First-principles data

Experimentally, GdAlO3 (orthorhombic perovskite, Pnma) has a bulk modulus of 191 GPa (single crystal, single-crystal XRD).
Q: What does SevenNet-0 (machine-learned potential) give for gadolinium aluminate (space group P3m1)?
A: The bulk modulus K is 47 GPa.

Q: What does DFT (PBE) give for HfPtSi (space group F-43m) (+2% biaxial strain in the (110) plane, other dimensions held)?
A: The theoretical E_gap is 1.1 eV.

Task: estimate the DFT-LDA result for Ta2ScYO8 (space group P2) (ε_[100] = +1.5%, uniaxial).
Answer: longest Y–X distance (X = first-shell neighbor) 2.327 Å and average lateral strain -1.060 %

Q: What does PET-MAD-S 1.6+D3(BJ) (machine-learned potential) give for SnZnPbSe4 (space group I-4)?
A: The min. optical phonon freq. at Γ (imag. as negative) is 36.59 cm^-1.

Q: What does DFT (PBEsol) give for HfSiC2 (space group P3m1) (ε_[0001] = -2%, uniaxial)?
A: The directionally averaged hole effective mass (harmonic mean) is 2.102 m0, the energy difference ΔE with respect to the unstrained lattice is 2.378 meV atom⁻¹ and the longitudinal stress in uniaxial tension (+) or compression (−) is -2.752 GPa.

Q: What does PBE+D3(BJ) give for tin monophosphide (space group P-3m1)?
A: The theoretical E_gap is 0.0 eV.

Q: What does GFN1-xTB (tight binding) give for ordered W0.75Mo0.25S2 (space group Imm2) (ε_[100] = +1%, uniaxial)?
A: The average electron effective mass is 0.82 m0.

Task: estimate the B3LYP result for ordered Ga0.5Al0.5N (space group P3m1) (under biaxial strain of +3% in the (0001) plane).
Answer: theoretical E_gap 4.2 eV